Within r²SCAN+rVV10, chalcopyrite copper gallium telluride is found to have an aggregate shear modulus of 28.3 GPa, an orientation-averaged Young's modulus of 72.9 GPa, a ν_iso of 0.289, a C11 of 81.9 GPa, a C12 of 45.6 GPa and a C13 of 45.6 GPa. Measurements on it find a Young's modulus of 60.4 GPa (chalcopyrite, ultrasound). Within PBE+D3, wurtzite copper hydride is found to have an aggregate shear modulus of 36.1 GPa, an orientation-averaged Young's modulus of 99.0 GPa, a ν_iso of 0.369, a C11 of 174 GPa, a C12 of 104 GPa and a C13 of 102 GPa. Within revPBE, lithium metagermanate (Li2GeO3) in Cmc21, no. 36 is found to have an aggregate shear modulus of 40.5 GPa, an orientation-averaged Young's modulus of 99.5 GPa, a ν_iso of 0.229, a C11 of 119 GPa, a C12 of 34.2 GPa and a C13 of 35.7 GPa. Al2Co3Si3O12 garnet was studied in vdW-DF2, where its aggregate shear modulus equals 79.3 GPa, its orientation-averaged Young's modulus equals 204 GPa, its ν_iso equals 0.283, its C11 equals 268 GPa, its C12 equals 100 GPa and its C13 equals 100 GPa. hcp erbium was studied in PBE+D3, where its aggregate shear modulus equals 31.3 GPa, its orientation-averaged Young's modulus equals 76.5 GPa, its ν_iso equals 0.223, its C11 equals 87.3 GPa, its C12 equals 25.5 GPa and its C13 equals 23.8 GPa. In experiments on Er (P63/mmc), the shear modulus is 28.3 GPa (hcp, 300 K), the Young's modulus is 74 GPa, the Poisson's ratio is 0.237 (hcp, 300 K), the C11 is 84.1 GPa (295 K, measured values compiled by Hearmon), the C12 is 30.5 GPa (hcp, single crystal, 298 K) and the C13 is 22.22 GPa (hcp, 300 K). Within optB86b-vdW, LaB6 in Pm-3m is found to have an aggregate shear modulus of 131 GPa, an orientation-averaged Young's modulus of 314 GPa, a ν_iso of 0.203, a C11 of 475 GPa, a C12 of 27.5 GPa and a C13 of 27.5 GPa. When LaB6 (Pm-3m) is measured, the Young's modulus is 478.56 GPa (293 K), the Poisson's ratio is 0.2, the C11 is 453.3 GPa (single crystal, 300 K, sound velocity) and the C12 is 18.2 GPa (single crystal, 300 K, sound velocity). Within r²SCAN+D3, fluorite-type barium fluoride is found to have an aggregate shear modulus of 25.8 GPa, an orientation-averaged Young's modulus of 68.0 GPa, a ν_iso of 0.319, a C11 of 95.5 GPa, a C12 of 46.2 GPa and a C13 of 46.2 GPa. Experiment gives it a shear modulus of 25 GPa (cubic, 293 K, polycrystal average from single-crystal data), a Young's modulus of 65.3 GPa (single crystal, in the (111) plane, from single-crystal elastic compliances), a Poisson's ratio of 0.303 (fluorite, single crystal, 295 K, Hill average of single-crystal constants, ultrasonic pulse), a C11 of 91.99 GPa (single crystal, 298 K) and a C12 of 40.02 GPa (fluorite, single crystal, 300 K, ultrasonic). Within GGA-PBE, CaGeO3 perovskite in Pnma is found to have an aggregate shear modulus of 99.1 GPa, an orientation-averaged Young's modulus of 248 GPa, a ν_iso of 0.250, a C11 of 284 GPa, a C12 of 104 GPa and a C13 of 95.8 GPa. When it is measured, the shear modulus is 109 GPa (perovskite, isotropic aggregate value). Within revTPSS, A15 V3Ge in Pm-3n, no. 223 is found to have an aggregate shear modulus of 57.8 GPa, an orientation-averaged Young's modulus of 158 GPa, a ν_iso of 0.370, a C11 of 281 GPa, a C12 of 164 GPa and a C13 of 164 GPa. When it is measured, the C11 is 297 GPa and the C12 is 113.3 GPa (A15, single crystal, 77 K). AlTi2N in P63/mmc, no. 194 was studied in SCAN, where its aggregate shear modulus equals 130 GPa, its orientation-averaged Young's modulus equals 310 GPa, its ν_iso equals 0.192, its C11 equals 342 GPa, its C12 equals 72.8 GPa and its C13 equals 94.5 GPa. Experiment gives AlTi2N (P63/mmc) a shear modulus of 120 GPa (speed of sound), a Young's modulus of 286 GPa (MAX phase, hexagonal) and a Poisson's ratio of 0.18 (MAX phase, hexagonal). tetragonal zircon BiVO4 in I41/amd was studied in BEEF-vdW, where its aggregate shear modulus equals 34.5 GPa, its orientation-averaged Young's modulus equals 93.0 GPa, its ν_iso equals 0.350, its C11 equals 168 GPa, its C12 equals 37.1 GPa and its C13 equals 77.4 GPa. CeOs4P12 in Im-3 was studied in revPBE, where its aggregate shear modulus equals 118 GPa, its orientation-averaged Young's modulus equals 287 GPa, its ν_iso equals 0.219, its C11 equals 332 GPa, its C12 equals 89.8 GPa and its C13 equals 89.8 GPa.